According to DFT (PBEsol), FeMnLi<sub>2</sub>O<sub>4</sub> in P2 (-0.5% biaxial strain parallel to (001)) has a total magnetic moment per atom of 0.00 μB per atom. At the DFT-LDA level, NbBaS<sub>3</sub> in P6<sub>3</sub>/mmc shows a calculated band gap E<sub>g</sub> of 0.00 eV. At the PBE+U level, Fe<sub>3</sub>K<sub>5</sub>O<sub>6</sub> in I-42d shows a unit-cell edge length a of 8.605 Å and a lattice constant c of 14.23 Å. At the PW91 level, L12 Ni<sub>3</sub>Pt in Pm-3m shows an average DOS within approximately ±0.2 eV of the Fermi level of 1.616 states/eV per atom, an average band velocity magnitude at E<sub>F</sub> of 2.559 10⁵ m/s, a spin polarization near the Fermi level of -59.45 % and a highest spin moment of any atom of 0.672 μ_B. According to GLLB-SC, Zn<sub>2</sub>SSe in P3m1 (+1.5% biaxial strain parallel to (0001)) has a calculated smallest direct gap of 2.894 eV. According to Tersoff (force field), Si<sub>3</sub>C in P-4m2 (+1.2% biaxial strain parallel to (001)) has an average volume per atom of 14.5 Å3/atom. According to DFT (PBE), Sn<sub>3</sub>SiO<sub>8</sub> in Cmmm (+1% strain applied along the [001] axis) (remark: doubtful) has an orientationally averaged electronic relative permittivity ε<sub>r</sub>,∞ of 4.584 and a long-wavelength refractive index n<sub>∞</sub> averaged over polarisation directions of 2.141. At the DFT (PBE) level, δ-molybdenum mononitride in P6<sub>3</sub>mc (+1% strain applied along the [0001] axis) shows an average volume per atom of 10.2 Å3/atom. Experiment gives unstrained MoN (P63mc) a volume of 10.01 Å³/atom (diffraction).